Simulation summary

DFT (r2SCAN) gives C12H24AgI3S6 (space group C2/m) a r2SCAN Eg w/o SOC of 1.19 eV.
DFT (r2SCAN) predicts that monoclinic Li2HPO3·H2O (space group P21/c) has a r2SCAN Eg w/o SOC of 6.91 eV.
DFT (r2SCAN) gives monoclinic Li2CaThTe4 (lithium calcium thorium telluride) (space group P2/m) a r2SCAN Eg w/o SOC of 1.33 eV.
DFT (r2SCAN) predicts that triclinic TlHg2InBr4 (thallium mercury indium bromide) (space group P1) has a r2SCAN Eg w/o SOC of 1.99 eV.
DFT (r2SCAN) predicts that triclinic CsKMo3O10 (cesium potassium molybdenum oxide) (space group P-1) has a r2SCAN Eg w/o SOC of 3.71 eV.
DFT (r2SCAN) predicts that trigonal CsTl3Br8 (cesium thallium bromide) (space group P-3m1) has a r2SCAN Eg w/o SOC of 1.78 eV.
DFT (r2SCAN) predicts that ReAlGe (space group I4mm) has a r2SCAN Eg w/o SOC of 0.25 eV.
DFT (r2SCAN) predicts that monoclinic C7H10O6 (space group P21) has a r2SCAN Eg w/o SOC of 4.91 eV.
DFT (r2SCAN) gives HgZn(SCN)4 (space group I-4) a r2SCAN Eg w/o SOC of 2.86 eV.
DFT (r2SCAN) gives triclinic Ca4TiN4 (calcium titanium nitride) (space group P-1) a r2SCAN Eg w/o SOC of 1.94 eV.
DFT (r2SCAN) predicts that Ca2InSbO6 (space group P21/c) has a r2SCAN Eg w/o SOC of 3.16 eV. Experiment gives it a band gap of 4.5 eV (powder, diffuse reflectance).
DFT (r2SCAN) predicts that monoclinic C19H13BrO2 (space group P21) has a r2SCAN Eg w/o SOC of 2.89 eV.
DFT (r2SCAN) predicts that triclinic C13H8Cl2N6O2 (space group P-1) has a r2SCAN Eg w/o SOC of 1.93 eV.
DFT (r2SCAN) predicts that monoclinic Ba4Te3Br2 (space group C2/m) has a r2SCAN Eg w/o SOC of 2.48 eV.
DFT (r2SCAN) predicts that trigonal Tl3MgHg2F9 (thallium magnesium mercury fluoride) (space group P-3m1) has a r2SCAN Eg w/o SOC of 3.44 eV.
DFT (r2SCAN) predicts that rhombohedral ordered SnSe1.5S0.5 (space group R-3m) has a r2SCAN Eg w/o SOC of 0.65 eV.
DFT (r2SCAN) predicts that monoclinic Sr2AlGeP (space group P21/m) has a r2SCAN Eg w/o SOC of 0.43 eV.
DFT (r2SCAN) predicts that rhombohedral Na3PO4·3H2O (space group R3) has a r2SCAN Eg w/o SOC of 5.46 eV.
DFT (r2SCAN) gives monoclinic Ba3Sb4O (space group P21/c) a r2SCAN Eg w/o SOC of 0.52 eV.
DFT (r2SCAN) predicts that tetragonal BaScHS2 (space group P4/mmm) has a r2SCAN Eg w/o SOC of 1.70 eV.
DFT (r2SCAN) predicts that Li2ZnSnS4 (space group Pc) has a r2SCAN Eg w/o SOC of 2.73 eV. In the lab, Li2ZnSnS4 (Pc) shows a band gap of 2.87 eV (powder, diffuse reflectance).
DFT (r2SCAN) gives K2MnH9 (space group P-62m) a r2SCAN Eg w/o SOC of 4.35 eV.
DFT (r2SCAN) predicts that tetragonal Li2HgSnSe4 (lithium mercury tin selenide) (space group I-42m) has a r2SCAN Eg w/o SOC of 1.30 eV. In the lab, Li2HgSnSe4 (Pmn21) shows a band gap of 1.93 eV (single crystal).
DFT (r2SCAN) predicts that C10H10BrClN2OS (space group P-1) has a r2SCAN Eg w/o SOC of 2.62 eV.
DFT (r2SCAN) predicts that tetragonal AgCu2TaSe4 (silver copper tantalum selenide) (space group P-42m) has a r2SCAN Eg w/o SOC of 1.70 eV.
DFT (r2SCAN) gives triclinic IBrCl (space group P1) a r2SCAN Eg w/o SOC of 1.86 eV.
DFT (r2SCAN) predicts that hexagonal La3(SeO3)4F (space group P63mc) has a r2SCAN Eg w/o SOC of 4.68 eV.
DFT (r2SCAN) predicts that K2Ag2GeSe4 (space group Fddd) has a r2SCAN Eg w/o SOC of 1.51 eV. In experiments on K2Ag2GeSe4 (orthorhombic), the band gap is 2.0 eV.
DFT (r2SCAN) gives rhombohedral Tl3La(BO3)4 (space group R32) a r2SCAN Eg w/o SOC of 2.03 eV.
DFT (r2SCAN) predicts that tetragonal RbKHgO2 (rubidium potassium mercury oxide) (space group I4mm) has a r2SCAN Eg w/o SOC of 2.54 eV.
DFT (r2SCAN) gives tetragonal Ba4Sb2O (space group I4mm) a r2SCAN Eg w/o SOC of 0.95 eV.
DFT (r2SCAN) gives cubic ordered Cd0.25Zn0.75S (space group P-43m) a r2SCAN Eg w/o SOC of 2.30 eV. As measured, Cd0.25Zn0.75S (alloy, P63mc) has a band gap of 3.2 eV (film, optical absorption).